Simulation summary

According to HSE06 hybrid DFT, Al7C3N3 [P6_3mc, no. 186] has a computed energy gap of 1.24 eV.
According to r²SCAN+rVV10, HgSn(BO3)2 [R-3] has a density of 6.64 g/cm³, a decomposition energy (negative if stable) of 1 meV/atom and a cohesive energy per atom of 5.38 eV/atom.
At the r²SCAN+rVV10 level, Ba2Ni [C2/m] shows a surface energy of the most stable facet and termination of 0.35 J/m^2 and a WF of the most easily formed facet in its most stable termination of 2.59 eV.
According to r2SCAN meta-GGA, InTaN2 [P4/nmm, no. 129] has an atomic volume of 15.3 Å^3/atom.
At the r²SCAN+U level, NiGeTeO6 [P-31c, no. 163] shows a shear modulus G of 82 GPa and an E of 211 GPa.
According to r2SCAN meta-GGA, TlRuTeO6 [P-31c] has a compression modulus of 57 GPa.
As measured, TaO2F (perovskite-type with empty A site, Pm-3m) has a band gap of 4.1 eV (powder, diffuse reflectance). According to r2SCAN meta-GGA, TaO2F [P-6m2] has a computed smallest direct band-gap energy Eg,dir of 3.91 eV.
According to r²SCAN+rVV10, In2SeS(010) [Pmn2_1, no. 31] (remark: perhaps lowered by a distortion) has a surface energy γ of 0.59 J/m^2.